{"compound": "PdNi3Ge2", "space_group": "P4mm, #99", "method": "PBEsol", "DOS near EF (about ±0.4 eV) [states/eV per atom]": 0.277}
{"compound": "TaRh", "space_group": "P4/mmm, #123", "method": "LDA", "theoretical E_gap [eV]": 0.00, "observed": "TaRh (phase not stated): band gap 0 eV (a metal, no gap)"}
{"compound": "SrNiPtGe", "space_group": "P2/c", "system": "2 + 2 superlattice", "method": "r2SCAN", "ΔEf [eV atom⁻¹]": -0.61}
{"compound": "FePtCo2Pd8", "space_group": "Pm", "method": "PBEsol", "magnetic moment [Bohr magnetons per atom]": 0.83}
{"compound": "RhSi", "space_group": "Pnma", "method": "r2SCAN", "volume per atom [Å³/atom]": 13.7, "observed": "RhSi (P21/c): volume 13.04 Å³/atom (diffraction)"}
{"compound": "MgYCuP2", "space_group": "P3m1, #156", "method": "PBEsol", "elastic tensor component C44 [GPa]": 49.28, "Poisson's ratio (Voigt–Reuss–Hill average)": 0.246, "polycrystalline P-wave velocity [km s⁻¹]": 5.888, "isotropic aggregate VS [km s⁻¹]": 3.416, "elastic-constant Debye temperature TD [K]": 427.6}
{"compound": "RuIrNi4Al2C", "space_group": "P4mm", "system": "1 + 1 superlattice", "method": "TPSS", "remark": "doubtful: it includes the strain energy of another functional's geometry", "ΔEf [eV atom⁻¹]": -0.31}
{"compound": "MoWB2O8", "space_group": "P-4, #81", "system": "SL with (m, n) = (1, 1)", "method": "HSE06", "remark": "doubtful", "theoretical E_gap [eV]": 0.34}
{"compound": "BaAgSb", "space_group": "P6_3/mmc, #194", "method": "r2SCAN", "ρ [g/cc]": 6.385, "mean nearest-neighbour distance [Å]": 3.087, "cell length a [Å]": 4.861, "lattice constant c [Å]": 9.327, "average distance from Ag to its 3 nearest neighbors [Å]": 2.807, "observed": "a = 4.837, c = 9.177 Å (diffraction)"}
{"compound": "MgYCuAsP", "space_group": "P3m1, #156", "system": "SL with (m, n) = (1, 1)", "method": "PBEsol", "incompressibility [GPa]": 85}
{"compound": "CoPdNi2", "space_group": "R-3m, #166", "method": "PBEsol", "ΔEf [eV atom⁻¹]": 0.06}
{"compound": "HfZrTeSe", "space_group": "Pm, #6", "system": "SL with (m, n) = (1, 1)", "method": "optB86b-vdW", "DOS near EF (about ±0.4 eV) [states/eV per atom]": 0.411}
{"compound": "NiPtZn6", "space_group": "P4/nmm, #129", "system": "SL with (m, n) = (2, 2)", "method": "PBEsol", "reflectance at 589 nm [%]": 56.83, "refractive index at a wavelength of 589 nm": 3.675, "extinction coefficient κ (λ = 589 nm)": 3.492, "refractive index at a wavelength of 193 nm": 1.070, "extinction coefficient κ (λ = 193 nm)": 1.963}
{"compound": "Ag2AlFeS4", "space_group": "I-4", "method": "PBEsol", "DOS near EF (about ±0.4 eV) [states/eV per atom]": 0.427, "spin polarization around the Fermi energy [%]": -9.39, "largest local spin magnetic moment μ_spin [μB]": 3.371}
{"compound": "MoWB", "space_group": "P4/nbm, #125", "system": "SL with (m, n) = (2, 2)", "method": "PET-OMAD-S (machine-learned potential)", "ΔEf [eV atom⁻¹]": -0.33}
{"compound": "Ta2Si", "space_group": "I4/mcm, #140", "method": "HSE03", "theoretical E_gap [eV]": 0.00, "observed": "band gap 0 eV (metallic, no gap)"}
{"compound": "BaHOCl", "space_group": "P6_3mc, #186", "method": "optPBE-vdW", "remark": "doubtful", "hole conductivity effective mass (directional harmonic mean) [m_e]": 3.953}
{"compound": "TiSnS4", "space_group": "I-4, #82", "system": "SL with (m, n) = (1, 1)", "method": "PBEsol", "volume per atom [Å³/atom]": 25.3}
{"compound": "wolframite-type MnMoO4", "method": "SCAN+rVV10", "remark": "not the ground state", "theoretical E_gap [eV]": 0.59}
{"compound": "AgAu", "space_group": "Pmma, #51", "system": "SL with (m, n) = (3, 3)", "method": "LDA", "remark": "doubtful: the k-mesh, or the interpolation on it, may be too coarse", "DOS near EF (about ±0.4 eV) [states/eV per atom]": 0.280}
{"compound": "KNbO3", "space_group": "Pm-3m, #221", "method": "PBEsol", "volume per atom [Å³/atom]": 12.7, "observed": "KNbO3 (P4mm): volume 12.98 Å³/atom (diffraction)"}
{"compound": "Sr2MnZnO2Se2", "space_group": "P3m1", "method": "r2SCAN", "volume per atom [Å³/atom]": 21.2}
{"compound": "NbMoWAl", "space_group": "P4/mmm, #123", "system": "SL with (m, n) = (2, 2)", "method": "r2SCAN+SOC", "ΔEf [eV atom⁻¹]": -0.01}
{"compound": "V2FeRu", "space_group": "P4/mmm, #123", "system": "SL with (m, n) = (1, 1)", "method": "r2SCAN", "magnetic moment [Bohr magnetons per atom]": 0.40}
{"compound": "Fe4Ti2SiGe", "space_group": "P4/mmm", "system": "1 + 1 superlattice", "method": "LDA", "remark": "doubtful: the gap is so narrow that the bands may be crossed or inverted", "theoretical E_gap [eV]": 0.12}
{"compound": "LiNbO3-type ZnSnO3", "method": "optB88-vdW", "electron band mass [m_e]": 0.19}
{"compound": "InAl2GaAs2Sb2", "space_group": "P1, #1", "method": "HSE06", "ΔEf [eV atom⁻¹]": -0.37}
{"compound": "Ti4InPb", "space_group": "Amm2, #38", "system": "SL with (m, n) = (1, 1)", "method": "PBEsol", "remark": "doubtful: it relaxed to a cell whose proportions differ from the given one's by over 8%", "volume per atom [Å³/atom]": 18.2}
{"compound": "Ca2Ga4SnGe", "space_group": "Cmmm, #65", "method": "r2SCAN", "ΔEf [eV atom⁻¹]": -0.28}
{"compound": "FeCoC", "space_group": "P2/m, #10", "system": "SL with (m, n) = (1, 1)", "method": "vdW-DF", "DOS near EF (about ±0.4 eV) [states/eV per atom]": 0.953, "spin polarization around the Fermi energy [%]": -37.51, "largest local spin magnetic moment μ_spin [μB]": 1.478}
{"compound": "PNBrCl", "space_group": "Cm, #8", "system": "SL with (m, n) = (1, 1)", "method": "PBEsol+D3(BJ)", "hole conductivity effective mass (directional harmonic mean) [m_e]": 2.597}
{"compound": "Ag2ScInS4", "space_group": "I-4, #82", "system": "SL with (m, n) = (1, 1)", "method": "HLE17", "electron band mass [m_e]": 1.21}